{"compound": "Pt2Mo-type MoNi2", "space_group": "Immm", "method": "PBE", "volume per atom [Å^3/atom]": 12.4}
{"compound": "lithium zinc antimonide (LiZnSb)", "space_group": "F-43m", "measured": "a = 6.23 Å (powder); LiZnSb (GaGeLi type, P63mc): density = 5.222 g/cm³", "method": "PBEsol", "a [angstrom]": 6.304, "crystallographic density Dx [g/cm^3]": 5.146, "mean nearest-neighbour distance [angstrom]": 2.730, "average distance from Sb to its 8 nearest neighbors [angstrom]": 2.730}
{"compound": "CsAgCl2", "space_group": "Cmcm", "system": "(001) surface, 8.7 Å film", "method": "PBE", "mean nearest-neighbour distance [angstrom]": 2.810, "slab thickness between the outermost nuclei [angstrom]": 6.165, "minimum distance between any two atoms [angstrom]": 2.527}
{"compound": "Ge2Si", "space_group": "P-1", "system": "Sb substituting for Ge (site 3 of 4), 1 in 16", "method": "AM05", "remark": "doubtful", "energy of substitution [eV]": 0.77}
{"compound": "BeCo(110) surface", "space_group": "Pm-3m", "system": "film 9.2 angstroms in thickness", "method": "PBEsol", "remark": "doubtful: it includes the strain energy of another functional's geometry", "surface formation energy [J/m^2]": 3.46}
{"compound": "wulfenite (lead molybdenum oxide)", "system": "(001) slab, film 15.4 angstroms in thickness", "method": "RPBE", "valence band maximum below the vacuum level [eV]": 6.95}
{"compound": "Lu5Sc3Te", "space_group": "P-62m", "method": "WC", "remark": "doubtful: it includes the strain energy of another functional's geometry", "mixing energy relative to Lu8Te and Sc8Te in the P-62m structure [meV/atom]": 23.64}
{"compound": "beta-gallium monoselenide", "space_group": "P63/mmc", "system": "2D sheet, 4 ML", "measured": "GaSe (phase not stated): electron affinity = 3.35 eV", "method": "LDA", "E_vac − E_CBM [eV]": 4.50}
{"compound": "NiCuAl2", "space_group": "P4/mmm", "system": "neutral Al-on-Ni antisite, 32-atom cell", "method": "PBE", "average outward breathing displacement of the defect's nearest neighbours [angstrom]": 0.111, "maximum displacement of a host atom from its unrelaxed position [angstrom]": 0.112}
{"compound": "Li2NbBiO6(11-20) surface", "space_group": "R-3", "system": "film 5.2 angstroms in thickness", "method": "HSE03", "E_vac − E_CBM [eV]": 5.28}
{"compound": "WMo(010) surface", "space_group": "Cmmm", "system": "film 6.7 angstroms in thickness", "method": "RPBE", "remark": "doubtful: it includes the strain energy of another functional's geometry", "surface formation energy [J/m^2]": 2.93}
{"compound": "Ga6Al5InAs3Sb9", "space_group": "Cm", "method": "PBEsol", "mixing energy relative to Ga2Al2AsSb3 and Ga2In2AsSb3 in the R3m structure [meV/atom]": -3.231}